DFT results

monoclinic AgAsO₂ (C2) / PBEsol / volume: 16.2 Å³ per atom
Cs4AgAu3O4 (Fmm2) / PBEsol / volume: 26.1 Å³ per atom
rhombohedral ordered CdS₀.₈Se₀.₂ (R3m) / Stillinger-Weber (force field) / volume: 25.4 Å³ per atom
cubic Cu₂O (Pn3̄m) / rigid-ion Morse (force field) / volume: 13.0 Å³ per atom; vs lab value: volume = 12.96 Å³/atom (diffraction)
tetragonal Cs₂CdCl₂F₂ (I4/mmm) / PBE+D3(BJ) / volume: 29.1 Å³ per atom
orthorhombic BiPO₄ (Cmcm) / MACE-MPA-0 (machine-learned potential) / volume: 13.8 Å³ per atom; vs lab value: BiPO4 (P21/m): volume = 13.44 Å³/atom (diffraction)
tetragonal NaLi₂TlTe₃ (P4/mmm) / PBEsol / volume: 31.7 Å³ per atom
trigonal GeSiCSn (P3m1) / PET-OMat-S (machine-learned potential) / volume: 19.0 Å³ per atom
orthorhombic Sn₃Ge₂C₃ (Cmm2) / PBEsol / volume: 18.2 Å³ per atom
orthorhombic ordered Hf₀.₅Ti₀.₅VO₄ (Cmm2) / PET-OMat-S (machine-learned potential) / volume: 11.0 Å³ per atom
orthorhombic CsLaCdN₂ (Cmc2₁) / PBEsol / volume: 20.8 Å³ per atom
zinc-blende SiGe (F-43m) / LDA / volume: 20.9 Å³ per atom
Ta3Pb3Se4S2 (P321) / LDA / volume: 22.4 Å³ per atom
γ′-Cu₃Al / SevenNet-0 (machine-learned potential) / volume: 12.4 Å³ per atom
orthorhombic HfNbTa₄Si₁₂ (I222) / r²SCAN / volume: 14.7 Å³ per atom
monoclinic HfSnS₂Se₂ (Cm) / LDA / volume: 23.1 Å³ per atom